First-principles data

HSE06 run on calcite-type FeBO3, cobalt atom occupying an iron lattice site, 1 out of 8 finished: largest on-site spin moment = 4.253 μ_B
HSE12s run on RbCuCl3 in I4/mmm, neutral Rb vacancy, 40-atom cell (remark: doubtful) finished: largest on-site spin moment = 0.759 μ_B
r²SCAN+rVV10 run on AgAu4Mn in P4/mmm, no. 123, (101) facet, d_slab = 9.4 Å (remark: not the ground state) finished: largest on-site spin moment = 4.356 μ_B
PBE0 run on CrCuBaTe3 in P21/m, no. 11 finished: largest on-site spin moment = 3.458 μ_B
r²SCAN+rVV10 run on SnMnTl2Cl6 in R-3, no. 148, (11-20) facet, d_slab = 14.8 Å (remark: not the ground state; doubtful: the result may have an error that comes from the set-up or the analysis) finished: largest on-site spin moment = 4.501 μ_B
PBEsol run on Fe2YbGe2 in I4/mmm, no. 139, (100) facet, d_slab = 3.9 Å finished: largest on-site spin moment = 1.873 μ_B
HISS run on Sn2Fe3MnF12 in C2, no. 5 finished: largest on-site spin moment = 4.445 μ_B
PBEsol run on MnVRb2F6 in Fm-3m, no. 225 finished: largest on-site spin moment = 4.365 μ_B
HSE06 run on PbMnTeO6 in P312, no. 149, (11-20) facet, d_slab = 5.1 Å (remark: not the ground state; doubtful: the result may have an error that comes from the set-up or the analysis) finished: largest on-site spin moment = 2.516 μ_B
HSE06+D3(BJ) run on C3N in Cmmm, no. 65, neutral antisite carbon on the nitrogen sublattice, supercell size: 32 atoms (remark: doubtful: differences from other cells or methods may come from unequal k-meshes, smearings or other settings) finished: largest on-site spin moment = 0.000 μ_B
r2SCAN run on InSbGeTe4, nickel atom occupying an indium lattice site in a sheet, 1 out of 4 finished: largest on-site spin moment = 0.753 μ_B
PBE0 run on IrFr4O4 in C2/m, no. 12, neutral vacant francium site (6-fold site), supercell size: 36 atoms (remark: not the ground state) finished: largest on-site spin moment = 1.648 μ_B
LDA+U run on NiC2N2Se2 in C2/m finished: largest on-site spin moment = 1.371 μ_B
PBEsol run on Cu2CaSrF8 in I-4, no. 82 finished: largest on-site spin moment = 0.715 μ_B
LDA run on Cd6Hg4Zn2SbSe11 in Cm (remark: doubtful: the moment doesn't fit the electron count, so bands are partly filled on this k-mesh) finished: largest on-site spin moment = 0.221 μ_B
HSE06 run on melilite-type CuBa2Ge2O7, (100) facet, d_slab = 8.5 Å finished: largest on-site spin moment = 0.676 μ_B
HSE06 run on NiCuF6 in R-3 (remark: doubtful) finished: largest on-site spin moment = 1.184 μ_B
r2SCAN run on Hf2VSnS8 in P2/m, sheet, 1 layer finished: largest on-site spin moment = 1.077 μ_B
OFR2 run on TaSr15O16 in Im-3m, no. 229 (remark: doubtful) finished: largest on-site spin moment = 0.109 μ_B
PBEsol+SOC run on Mg2IrInO6 in R3 (remark: not the ground state; doubtful) finished: largest on-site spin moment = 0.053 μ_B, maximum absolute m_orb over all atomic sites = 0.015 μ_B
HSE06 run on Ta2ZrMgO8 in P2, no. 3, nitrogen atom occupying an oxygen lattice site (site 2 of 4), 1 out of 16 (remark: doubtful: differences from other cells or methods may come from unequal k-meshes, smearings or other settings) finished: largest on-site spin moment = 0.676 μ_B
MS0 run on NiRb3F7 in P4/mbm, no. 127, sulfur atom occupying a fluorine lattice site (6-fold site), 1 out of 28 (remark: doubtful: differences from other cells or methods may come from unequal k-meshes, smearings or other settings) finished: largest on-site spin moment = 0.831 μ_B
HISS run on ZrHfCr2N4 in R3m, no. 160 finished: largest on-site spin moment = 2.561 μ_B
HISS run on IrKF6 in R-3m, no. 166, (11-20) facet, d_slab = 11.4 Å finished: largest on-site spin moment = 1.177 μ_B
HISS run on VSr3N3 in Cmcm, no. 63, neutral nitrogen self-interstitial, supercell size: 28 atoms (remark: doubtful: differences from other cells or methods may come from unequal k-meshes, smearings or other settings) finished: largest on-site spin moment = 0.661 μ_B
HISS run on OsMgO4, thin film exposing the (010) face, ~13 Å thick ({110} of the parent tetragonal lattice), outermost O replaced by S (remark: doubtful: the result may have an error that comes from the set-up or the analysis) finished: largest on-site spin moment = 0.971 μ_B
MS1 run on CrI3 in P-31m, no. 162 finished: largest on-site spin moment = 3.049 μ_B [observed: CrI3 (R-3): ordered moment = 3 μB (for Cr, 4 K, neutron powder diffraction)]
PBEsol run on Ga3In4P6As in Imm2, no. 44, neutral vacant indium site (site 2 of 4), supercell size: 28 atoms finished: largest on-site spin moment = 0.146 μ_B
r2SCAN run on BiOsBaO6 in P312, no. 149, neutral vacant oxygen site, supercell size: 27 atoms (remark: doubtful) finished: largest on-site spin moment = 1.364 μ_B
r²SCAN+rVV10 run on PtNi2F8 in C2/m, no. 12, (001) facet, d_slab = 4.2 Å (remark: not the ground state) finished: largest on-site spin moment = 1.697 μ_B
r²SCAN+rVV10 run on CsScMnBr6 in P312, (11-20) surface, 3.4 Å film finished: largest on-site spin moment = 4.463 μ_B
DD-RSH-CAM run on argutite (GeO2), tantalum atom occupying a germanium lattice site, 1 out of 8 (remark: doubtful: differences from other cells or methods may come from unequal k-meshes, smearings or other settings) finished: largest on-site spin moment = 0.467 μ_B